First-principles data

Within r2SCAN, cadmium magnesium sulfide (Cd5MgS6) (Cm) is found to have a calculated bandgap of 1.88 eV.
Within r2SCAN+rVV10, Pb3C2Ge (Cm) (remark: doubtful: it includes the strain energy of another functional's geometry) is found to have a ΔEf of 1.17 eV per atom.
Within rev-vdW-DF2, magnesium cadmium tin oxide (MgCdSn2O4) (Pm) is found to have a ΔEf of -1.60 eV per atom.
Within LAK, lithium iron arsenide (LiFeAs) (P4/nmm) is found to have a magnetic moment of 0.76 μB per atom.
Within PBE, WTa2 intermetallic (P-3m1) (remark: without LO-TO splitting) is found to have a top zone-centre optical mode of 162 cm-1.
lead tin titanium oxide (Pb2SnTiO6) (P2_1/c) was studied in LDA, where its hole effective mass (harmonic mean over directions) equals 0.692 mₑ.
cesium hafnium magnesium bromide (Cs2HfMgBr6) (P-3m1) was studied in RPBE (remark: without LO-TO splitting), where its top zone-centre optical mode equals 273 cm-1.
Within PBE+U, Rb2FeSe2O6 (R-3m) is found to have a lattice parameter a of 5.723 Å and a unit-cell parameter c of 19.73 Å.
Within PBE+D3(BJ), 2H-WSe2 (P63/mmc) (+1% biaxial strain in the (0001) plane) is found to have a wavenumber of the lowest-lying optical phonon at the Brillouin zone centre (negative if imaginary) of 26.18 cm-1.
Within PBE, RhCo2Ni (P3m1) is found to have a lattice parameter a of 2.591 Å, a unit-cell parameter c of 8.202 Å, a crystallographic density Dx of 9.733 g/cm³ and an average distance from each atom to its closest neighbor of 2.491 Å.
nickel oxide (NiO) (P4_2/mmc) was studied in PET-OMat-S (machine-learned potential) (remark: without LO-TO splitting), where its top zone-centre optical mode equals 659 cm-1. Experiment gives NiO (R-3m) a highest zone-centre phonon of 398.6 cm⁻¹ (295 K, infrared reflectivity).
TaNbAsSb (Pc) was studied in PET-OMat-S (machine-learned potential), where its incompressibility equals 146 GPa.
sodium bismuth iron oxide (Na2Bi2Fe2O7) (P-3m1) was studied in r2SCAN, where its magnetic moment equals 0.00 μB per atom.
CaAlMn2Bi4 intermetallic (Pmm2) was studied in PBEsol, where its magnetic moment equals 0.00 μB per atom.
Within PBE0@PBE, a 2D slab of indium telluride (InTe) is found to have a calculated bandgap of 2.95 eV.
barium zirconium titanium oxide (Ba2ZrTiO6) (Pmm2) was studied in PBE, where its ΔEf equals -3.19 eV per atom.